DFT results

Measurements on unstrained InTe (I4/mcm) find a band gap of 0.22 eV (polycrystal, optical absorption). At the PBE0 level, InTe (space group P-6m2) (+0.75% biaxial strain in the (0001) plane) shows a calculated smallest direct gap of 1.305 eV.

At the r²SCAN level, zinc-blende SiGe (space group F-43m) shows a calculated smallest direct gap of 2.148 eV.